Co₇Ag (space group Fm3̄m, #225), in the Rh₇Ag lattice; r2SCAN+rVV10; net magnetization 1.75 μB per atom
CrAs3Se6S2 (space group C2/m); rev-vdW-DF2; net magnetization 0.12 μB per atom
Ca₂CrO₃Br (space group P4/nmm, #129); optB86b-vdW (remark: not the ground state); net magnetization 0.43 μB per atom
FeIr2Co (space group Pmmn); LDA; net magnetization 0.52 μB per atom
VPt₂SSe₅ (space group P3m1, #156), in the TaPt₂SSe₅ lattice; rVV10; net magnetization 0.13 μB per atom
IrCo₆Ni₅ (space group Cmmm, #65), +1.5% [001] uniaxial strain; HISS; net magnetization 1.37 μB per atom
FeRh₄ZnCd₂ (space group P4/mmm, #123), in the FeRh₄ZnIn₂ lattice; rVV10; net magnetization 0.56 μB per atom
UIr (space group P21/c), +4.5% uniaxial strain along [010], other dimensions held; GGA-PBEsol; net magnetization 0.75 μB per atom [experiment: unstrained UIr (P21/c): saturation moment per atom 0.25 μB (2 K, magnetisation along the easy axis)]
PtNi₄In (space group P6̄m2, #187); r²SCAN; net magnetization 0.21 μB per atom
NiCo₅Ge₃ (space group P6₃/mcm, #193), under 4 GPa; r²SCAN; net magnetization 0.29 μB per atom
Fe₅Ga₇ (space group I4mm, #107), in the Fe₅Sn₇ lattice; MS-PBEl; net magnetization 1.06 μB per atom
XA-type Fe₂CoSi, biaxially strained by +2% in the (001) plane; HSE12s (remark: doubtful: the run may have ended in a false, metastable or unconverged electronic or spin state); net magnetization 1.85 μB per atom [experiment: unstrained Fe2CoSi (inverse Heusler Xa (Hg2CuTi type), F-43m): saturation moment per atom 1.248 μB]
alpha-O, +2% [010] uniaxial strain; r2SCAN+D3(BJ) (remark: doubtful: a reported test of magnetic order or of stability may not show what is said of it); net magnetization 1.00 μB per atom
Fe₃Pd₄ (space group R3, #146); GGA-PBEsol; net magnetization 1.45 μB per atom
MoMnPt₄Al₂ (space group P4mm, #99); r²SCAN; net magnetization 0.00 μB per atom
FeNi (space group R3̄m, #166); LDA; net magnetization 1.54 μB per atom [experiment: FeNi (alloy, Fm-3m): saturation moment per atom 1.64 μB (magnetic induction)]